As measured, C34H20F4O2 (P-1) has a = 6.081, b = 9.267 Å (single crystal, 93.1 K, single-crystal X-ray diffraction, on the paper's own axes). Calculations on triclinic C34H20F4O2 (P-1, #2) (at 1.5 GPa) with r2SCAN+D3(BJ) yield a lattice parameter along the a axis of 5.900 Å, a b of 8.922 Å, a c of 11.30 Å, a crystal density of 1.662 g/cm^3, an average nearest-neighbor distance ⟨dNN⟩ of 1.175 Å and a smallest first-neighbour distance of carbon of 1.076 Å.
Calculations on Mg2SnGeO6 (C2/m) with HSE06 yield a lattice parameter along the a axis of 9.563 Å, a b of 2.903 Å, a c of 7.197 Å, a crystal density of 5.599 g/cm^3, an average nearest-neighbor distance ⟨dNN⟩ of 1.974 Å and an interaxial angle β in the conventional cell of 94.32 °.
In the lab, Sc2O3 (C2/m) shows a density of 4.163 g/cm³ (monoclinic). Calculations on B-type Sc2O3 (C2/m) with HSE06 yield a lattice parameter along the a axis of 13.23 Å, a b of 3.189 Å, a c of 7.982 Å, a crystal density of 4.151 g/cm^3, an average nearest-neighbor distance ⟨dNN⟩ of 2.068 Å and an interaxial angle β in the conventional cell of 100.6 °.
When C5H13Cl3N2Zn (P21) is measured, a = 7.038, b = 8.117, c = 9.754 Å (293 K, X-ray diffraction, on the paper's own axes). Calculations on monoclinic C5H13Cl3N2Zn (P21, #4) with HSE06+D3 yield a lattice parameter along the a axis of 6.939 Å, a b of 8.062 Å, a c of 9.637 Å, a crystal density of 1.741 g/cm^3, an average nearest-neighbor distance ⟨dNN⟩ of 1.259 Å and an interaxial angle β in the conventional cell of 105.1 °.
With HSE06, we obtain for orthorhombic Zn2OCl2 (Fddd, #70) (+1.5% uniaxial strain along [001]) a lattice parameter along the a axis of 6.551 Å, a b of 9.954 Å, a c of 10.68 Å, a crystal density of 4.151 g/cm^3, an average nearest-neighbor distance ⟨dNN⟩ of 2.179 Å and a smallest first-neighbour distance of chlorine of 2.447 Å.
With HSE06, we obtain for Rb2CaSe2O8 (R-3m) (-2.25% biaxial strain in the (0001) plane) a lattice parameter along the a axis of 5.612 Å, a c of 22.16 Å, a crystal density of 4.096 g/cm^3, an average nearest-neighbor distance ⟨dNN⟩ of 1.867 Å, a smallest first-neighbour distance of calcium of 2.509 Å and a longest Ca–X distance (X = first-shell neighbor) of 2.509 Å.
Calculations on monoclinic NbTaLa2O8 (C2, #5) (+1.6% biaxial strain in the (100) plane) with HSE06 yield a lattice parameter along the a axis of 7.345 Å, a b of 11.66 Å, a c of 5.245 Å, a crystal density of 6.707 g/cm^3, an average nearest-neighbor distance ⟨dNN⟩ of 1.968 Å and a smallest first-neighbour distance of oxygen of 1.838 Å.
Calculations on tetragonal AlIr3 (I4/mcm, #140) (+1% biaxial strain in the (001) plane) with r²SCAN yield a lattice parameter along the a axis of 5.298 Å, a c of 8.107 Å, a crystal density of 17.62 g/cm^3, an average nearest-neighbor distance ⟨dNN⟩ of 2.539 Å, a smallest first-neighbour distance of iridium of 2.502 Å and a longest Ir–X distance (X = first-shell neighbor) of 3.050 Å.
Calculations on Fe5CoGa2 (Pbam) (-1% uniaxial strain along [100]) with GGA-PBEsol yield a lattice parameter along the a axis of 5.043 Å, a b of 10.15 Å, a c of 3.611 Å, a crystal density of 8.583 g/cm^3, an average nearest-neighbor distance ⟨dNN⟩ of 2.506 Å and a smallest first-neighbour distance of iron of 2.511 Å.
Calculations on trigonal Sn6Se5Te (P-3m1, #164) with r²SCAN yield a lattice parameter along the a axis of 4.299 Å, a c of 21.02 Å, a crystal density of 6.094 g/cm^3 and an average nearest-neighbor distance ⟨dNN⟩ of 3.026 Å.
Calculations on orthorhombic PtNiMo2 (Pmm2, #25) (at 6 GPa) with r²SCAN yield a lattice parameter along the a axis of 2.669 Å, a b of 4.326 Å, a c of 4.795 Å, a crystal density of 13.37 g/cm^3, an average nearest-neighbor distance ⟨dNN⟩ of 2.656 Å and a smallest first-neighbour distance of molybdenum of 2.661 Å.
With r²SCAN, we obtain for Li4CdN2 (C2/m) (-1.2% biaxial strain in the (0001) plane) a lattice parameter along the a axis of 6.152 Å, a b of 3.551 Å, a c of 7.169 Å, a crystal density of 3.721 g/cm^3, an average nearest-neighbor distance ⟨dNN⟩ of 2.043 Å and a smallest first-neighbour distance of lithium of 2.024 Å.
With r²SCAN, we obtain for rhombohedral Ni5PtCo (R3m, #160) a lattice parameter along the a axis of 2.555 Å, a c of 42.91 Å, a crystal density of 11.25 g/cm^3 and an average nearest-neighbor distance ⟨dNN⟩ of 2.472 Å.
In the lab, unstrained LaNiO3 (perovskite, R-3c) shows a density of 7.212 g/cm³ (from unit-cell volume). Calculations on LaNiO3 (Imma) (-4.5% biaxial strain in the (001) plane) with r²SCAN yield a lattice parameter along the a axis of 5.137 Å, a b of 7.237 Å, a c of 5.702 Å, a crystal density of 7.696 g/cm^3, an average nearest-neighbor distance ⟨dNN⟩ of 1.999 Å and a smallest first-neighbour distance of nickel of 1.849 Å.
Calculations on monoclinic Ni4PdCo3 (C2/m, #12) (at 5 GPa) with GGA-PBEsol yield a lattice parameter along the a axis of 7.885 Å, a b of 3.475 Å, a c of 6.976 Å, a crystal density of 10.02 g/cm^3, an average nearest-neighbor distance ⟨dNN⟩ of 2.416 Å and a smallest first-neighbour distance of cobalt of 2.394 Å.
Calculations on Ca2Pt2Al (Immm) (+0.75% uniaxial strain along [001]) with r²SCAN yield a lattice parameter along the a axis of 4.118 Å, a b of 5.703 Å, a c of 9.104 Å, a crystal density of 7.724 g/cm^3, an average nearest-neighbor distance ⟨dNN⟩ of 2.734 Å and a smallest first-neighbour distance of aluminum of 2.514 Å.
With r²SCAN, we obtain for trigonal In2CuNi2 (P3m1, #156) a lattice parameter along the a axis of 4.240 Å, a c of 5.080 Å, a crystal density of 8.621 g/cm^3 and an average nearest-neighbor distance ⟨dNN⟩ of 2.487 Å.
Calculations on tetragonal SiH8 (I-4m2, #119) (at 1 GPa) with HSE06+D3 (remark: doubtful: two programs disagree under rev-vdW-DF2) yield a lattice parameter along the a axis of 5.043 Å and a c of 6.994 Å.
With r²SCAN, we obtain for tetragonal bilayer Ruddlesden–Popper La327 a lattice parameter along the a axis of 3.840 Å, a c of 20.27 Å, a crystal density of 7.180 g/cm^3 and an average nearest-neighbor distance ⟨dNN⟩ of 2.106 Å.
Calculations on tetragonal AlAuTa2 (I4/mmm, #139) with r²SCAN yield a lattice parameter along the a axis of 3.913 Å, a c of 8.767 Å, a crystal density of 14.50 g/cm^3 and an average nearest-neighbor distance ⟨dNN⟩ of 2.767 Å.
Calculations on rhombohedral Al6GaSb4As3 (R3m, #160) with HSE06 yield a lattice parameter along the a axis of 4.212 Å, a c of 72.27 Å, a crystal density of 4.232 g/cm^3, an average nearest-neighbor distance ⟨dNN⟩ of 2.540 Å, a smallest first-neighbour distance of arsenic of 2.465 Å and a longest As–X distance (X = first-shell neighbor) of 2.541 Å.
Calculations on monoclinic Mo6TaNb2 (C2/m, #12) (-1.5% uniaxial strain along [100]) with r²SCAN yield a lattice parameter along the a axis of 12.97 Å, a b of 4.530 Å, a c of 5.337 Å, a crystal density of 10.68 g/cm^3, an average nearest-neighbor distance ⟨dNN⟩ of 2.712 Å and a smallest first-neighbour distance of molybdenum of 2.705 Å.
With HSE06, we obtain for trigonal SnCaTeO6 (P312, #149) (+1% uniaxial strain along [1-100]) a lattice parameter along the a axis of 5.307 Å, a c of 5.030 Å, a crystal density of 5.214 g/cm^3, an average nearest-neighbor distance ⟨dNN⟩ of 1.994 Å, a smallest first-neighbour distance of calcium of 2.415 Å and a longest Ca–X distance (X = first-shell neighbor) of 2.429 Å.
With HSE06, we obtain for Cd2BO3F (R-3c) a lattice parameter along the a axis of 5.312 Å, a c of 35.54 Å, a crystal density of 3.472 g/cm^3 and an average nearest-neighbor distance ⟨dNN⟩ of 1.697 Å.
Calculations on orthorhombic ScCa3NSb2 (Immm, #71) (+0.5% uniaxial strain along [010]) with HSE06 yield a lattice parameter along the a axis of 4.492 Å, a b of 4.741 Å, a c of 16.01 Å, a crystal density of 4.116 g/cm^3, an average nearest-neighbor distance ⟨dNN⟩ of 2.613 Å and a smallest first-neighbour distance of calcium of 2.370 Å.
With GGA-PBEsol, we obtain for orthorhombic AuCuNi5Ir (Immm, #71) a lattice parameter along the a axis of 5.105 Å, a b of 5.245 Å, a c of 7.096 Å, a crystal density of 13.04 g/cm^3 and an average nearest-neighbor distance ⟨dNN⟩ of 2.549 Å.
Calculations on HfNb2Si2C5 (R3m) (-3% biaxial strain in the (0001) plane) with r²SCAN yield a lattice parameter along the a axis of 3.190 Å, a c of 42.48 Å, a crystal density of 6.394 g/cm^3, an average nearest-neighbor distance ⟨dNN⟩ of 1.957 Å, a smallest first-neighbour distance of carbon of 1.852 Å and a longest C–X distance (X = first-shell neighbor) of 2.219 Å.
In experiments on LiAlO2 (γ, P41212), the density is 2.55 g/cm³. Calculations on tetragonal lithium aluminate (I-42d, #122) (I-42d order) with HSE06 yield a lattice parameter along the a axis of 6.235 Å, a b of 6.235 Å, a c of 8.317 Å, a crystal density of 2.708 g/cm^3 and an average nearest-neighbor distance ⟨dNN⟩ of 1.823 Å.
When Fe3Al (DO3, Fm-3m) is measured, the density is 6.72 g/cm³ (listed for Cr-containing Fe3Al (about 5% Cr, minor Mo, Nb, Zr, B)). Calculations on tetragonal triiron aluminide (I4/mmm, #139) (-3% biaxial strain in the (001) plane) with GGA-PBEsol yield a lattice parameter along the a axis of 3.868 Å, a c of 12.14 Å, a crystal density of 7.110 g/cm^3, an average nearest-neighbor distance ⟨dNN⟩ of 2.455 Å, a smallest first-neighbour distance of aluminum of 2.453 Å and a longest Al–X distance (X = first-shell neighbor) of 2.465 Å.
With r²SCAN, we obtain for monoclinic Ni2GeSi (P21/m, #11) (+1% biaxial strain in the (001) plane) a lattice parameter along the a axis of 5.285 Å, a b of 3.400 Å, a c of 5.670 Å, a crystal density of 7.110 g/cm^3, an average nearest-neighbor distance ⟨dNN⟩ of 2.298 Å and a smallest first-neighbour distance of silicon of 2.269 Å.
Measurements on PbSnO3 (Fd-3m) find a = 10.719 Å (diffraction). Measurements on PbSnO3 (phase not stated) find a density of 8.1 g/cm³. Calculations on defect pyrochlore lead metastannate with r²SCAN yield a lattice parameter along the a axis of 10.62 Å, a crystal density of 8.290 g/cm^3, an average nearest-neighbor distance ⟨dNN⟩ of 2.170 Å, a smallest first-neighbour distance of oxygen of 2.061 Å and a longest O–X distance (X = first-shell neighbor) of 2.061 Å.
With r²SCAN, we obtain for trigonal Pb2Zr3HfAs2 (P3m1, #156) a lattice parameter along the a axis of 3.841 Å, a c of 14.25 Å, a crystal density of 9.269 g/cm^3 and an average nearest-neighbor distance ⟨dNN⟩ of 2.756 Å.